DFT results

Task: estimate the DFT-r2SCAN result for Nb2V2CN3 in Imm2 (-3% strain applied along the [001] axis).
Answer: lattice constant a 2.924 Å, cell parameter along the b axis 11.06 Å, cell length c 4.818 Å, crystallographic density D_x 7.285 g/cm^3, mean nearest-neighbour (NN) spacing 2.096 Å and distance from niobium to the closest atom in its first coordination shell 2.105 Å

Task: estimate the DFT-PBE result for SrPbHf2O6 in Pmm2 (under biaxial strain of -3% in the (001) plane).
Answer: lattice constant a 4.016 Å, cell parameter along the b axis 8.051 Å, cell length c 4.368 Å, crystallographic density D_x 8.791 g/cm^3, mean nearest-neighbour (NN) spacing 2.124 Å and distance from strontium to the closest atom in its first coordination shell 2.640 Å

Q: What does DFT-PBE give for ordered W0.75Mo0.25 in P2/m (under biaxial strain of -2.4% in the (100) plane)?
A: The lattice constant a is 2.817 Å, the cell parameter along the b axis is 4.376 Å, the cell length c is 5.137 Å, the crystallographic density D_x is 17.23 g/cm^3, the mean nearest-neighbour (NN) spacing is 2.689 Å and the distance from tungsten to the closest atom in its first coordination shell is 2.688 Å.

Q: What does DFT-PBE give for Co10NiCu in P3m1?
A: The lattice constant a is 2.495 Å, the cell length c is 24.37 Å, the crystallographic density D_x is 8.994 g/cm^3 and the mean nearest-neighbour (NN) spacing is 2.458 Å.

Task: estimate the DFT-PBEsol result for Mo6NiS8 in R-3 (at p = 4 GPa).
Answer: lattice constant a 9.079 Å, cell length c 10.28 Å, crystallographic density D_x 6.048 g/cm^3, mean nearest-neighbour (NN) spacing 2.333 Å, distance from sulfur to the closest atom in its first coordination shell 2.134 Å and d_max from S to its first coordination shell 2.473 Å

Task: estimate the DFT-PBE result for Ga6AlSb7 in R3m (+2.4% uniaxial strain along [0001]).
Answer: lattice constant a 4.381 Å, cell length c 77.11 Å, crystallographic density D_x 5.044 g/cm^3, mean nearest-neighbour (NN) spacing 2.698 Å, distance from antimony to the closest atom in its first coordination shell 2.697 Å and d_max from Sb to its first coordination shell 2.739 Å

Task: estimate the DFT-PBE result for MoFeCo2P2 in P-62m.
Answer: lattice constant a 5.769 Å, cell length c 7.220 Å, crystallographic density D_x 7.940 g/cm^3, mean nearest-neighbour (NN) spacing 2.247 Å, distance from phosphorus to the closest atom in its first coordination shell 2.179 Å and d_max from P to its first coordination shell 2.587 Å

Q: What does DFT-PBE give for K2TaNbO6 in P4/mmm (+2.4% uniaxial strain along [001])?
A: The lattice constant a is 4.011 Å, the cell length c is 8.245 Å, the crystallographic density D_x is 5.610 g/cm^3, the mean nearest-neighbour (NN) spacing is 2.182 Å, the distance from niobium to the closest atom in its first coordination shell is 2.005 Å and the d_max from Nb to its first coordination shell is 2.063 Å.

Task: estimate the DFT-PBEsol result for Ta2NbC2Si in I4mm.
Answer: lattice constant a 3.069 Å, cell length c 17.59 Å, crystallographic density D_x 10.16 g/cm^3 and mean nearest-neighbour (NN) spacing 2.248 Å

Task: estimate the DFT-PBE result for ordered Sr0.5Ca0.5ZrO3 in P4/mmm.
Answer: lattice constant a 4.146 Å, cell length c 8.292 Å, crystallographic density D_x 4.731 g/cm^3 and mean nearest-neighbour (NN) spacing 2.239 Å

Q: What does DFT-PBE give for L12 Fe3Pt in Pm-3m (at 12 GPa)?
A: The lattice constant a is 3.662 Å, the crystallographic density D_x is 12.26 g/cm^3, the mean nearest-neighbour (NN) spacing is 2.590 Å, the distance from iron to the closest atom in its first coordination shell is 2.590 Å, the d_max from Fe to its first coordination shell is 2.590 Å and the relative change in volume ΔV/V_0 is -5.525 %.
Experiment gives Fe3Pt (Pm-3m) at ambient pressure a = 3.72 Å.

Q: What does DFT-PBE give for ordered Cd0.5Hg0.5Se0.5Te0.5 in Pmm2?
A: The lattice constant a is 4.559 Å, the cell parameter along the b axis is 4.564 Å, the cell length c is 6.419 Å, the crystallographic density D_x is 6.462 g/cm^3 and the mean nearest-neighbour (NN) spacing is 2.756 Å.

Q: What does PBE+U give for KGdSiS4 in P21/m?
A: The lattice constant a is 6.471 Å, the cell parameter along the b axis is 6.627 Å, the cell length c is 8.752 Å and the lattice parameter β (conventional cell) is 107.1 deg.

Task: estimate the DFT-PBEsol result for GeSi2N4 in Imma (+1.2% strain applied along the [100] axis).
Answer: lattice constant a 5.651 Å, cell parameter along the b axis 5.607 Å, cell length c 7.879 Å, crystallographic density D_x 4.918 g/cm^3, mean nearest-neighbour (NN) spacing 1.831 Å and distance from silicon to the closest atom in its first coordination shell 1.787 Å

Task: estimate the DFT-r2SCAN result for Lu2Si2O7 in Fd-3m.
Answer: lattice constant a 9.528 Å, crystallographic density D_x 7.957 g/cm^3, mean nearest-neighbour (NN) spacing 1.882 Å, distance from silicon to the closest atom in its first coordination shell 1.814 Å and d_max from Si to its first coordination shell 1.814 Å
When Lu2Si2O7 (thortveitite type, monoclinic, C2/m) is measured, the density is 6.23 g/cm³.

Q: What does DFT-r2SCAN give for Si5C7 in Cm (under biaxial strain of -0.5% in the (010) plane)?
A: The lattice constant a is 12.63 Å, the cell parameter along the b axis is 2.771 Å, the cell length c is 7.248 Å, the crystallographic density D_x is 2.987 g/cm^3, the mean nearest-neighbour (NN) spacing is 1.704 Å and the distance from silicon to the closest atom in its first coordination shell is 1.784 Å.

Task: estimate the DFT-PBEsol result for SrPbTi2O6 in Pmm2 (under biaxial strain of -0.75% in the (010) plane).
Answer: lattice constant a 3.863 Å, cell parameter along the b axis 7.835 Å, cell length c 3.966 Å, crystallographic density D_x 6.730 g/cm^3, mean nearest-neighbour (NN) spacing 2.030 Å and distance from strontium to the closest atom in its first coordination shell 2.645 Å

Task: estimate the DFT-PBEsol result for an atomically thin sheet of MoW2S3Se3.
Answer: lattice constant a 5.555 Å, mean nearest-neighbour (NN) spacing 2.438 Å and thickness between the outermost atoms 3.235 Å

Task: estimate the DFT-PBE result for ordered Mg0.4Cd0.2Zn0.4O in Cm (ordered, space group R3m, 40% unlike pairs).
Answer: lattice constant a 5.752 Å, cell parameter along the b axis 3.321 Å, cell length c 13.91 Å, crystallographic density D_x 4.691 g/cm^3 and mean nearest-neighbour (NN) spacing 2.008 Å

Task: estimate the DFT-r2SCAN result for MnP-type RuAs.
Answer: lattice constant a 5.700 Å, cell parameter along the b axis 3.372 Å, cell length c 6.335 Å, crystallographic density D_x 9.602 g/cm^3, mean nearest-neighbour (NN) spacing 2.453 Å and distance from arsenic to the closest atom in its first coordination shell 2.453 Å
Experiment gives it a = 5.724, b = 3.328, c = 6.323 Å (orthorhombic Pnma, metallic phase, single crystal, 293 K, Pnma setting, single-crystal X-ray diffraction, on the paper's own axes).

Q: What does DFT-PBEsol give for TaNbO5 in Cm?
A: The lattice constant a is 12.94 Å, the cell parameter along the b axis is 3.834 Å, the cell length c is 3.904 Å, the crystallographic density D_x is 6.066 g/cm^3, the mean nearest-neighbour (NN) spacing is 1.883 Å and the lattice parameter β (conventional cell) is 90.50 deg.

Q: What does DFT-PBE give for InGaMgO4 in R3m?
A: The lattice constant a is 3.384 Å, the cell length c is 25.58 Å, the crystallographic density D_x is 5.359 g/cm^3 and the mean nearest-neighbour (NN) spacing is 2.011 Å.

Task: estimate the DFT-PBE result for Co3NiSi8 in Cmmm (-1% strain applied along the [100] axis).
Answer: lattice constant a 7.526 Å, cell parameter along the b axis 10.80 Å, cell length c 3.794 Å, crystallographic density D_x 4.956 g/cm^3, mean nearest-neighbour (NN) spacing 2.310 Å and distance from cobalt to the closest atom in its first coordination shell 2.301 Å

Task: estimate the DFT-r2SCAN result for TiTaVSi6 in P2.
Answer: lattice constant a 4.663 Å, cell parameter along the b axis 6.478 Å, cell length c 4.688 Å, crystallographic density D_x 6.050 g/cm^3, mean nearest-neighbour (NN) spacing 2.514 Å and lattice parameter β (conventional cell) 119.7 deg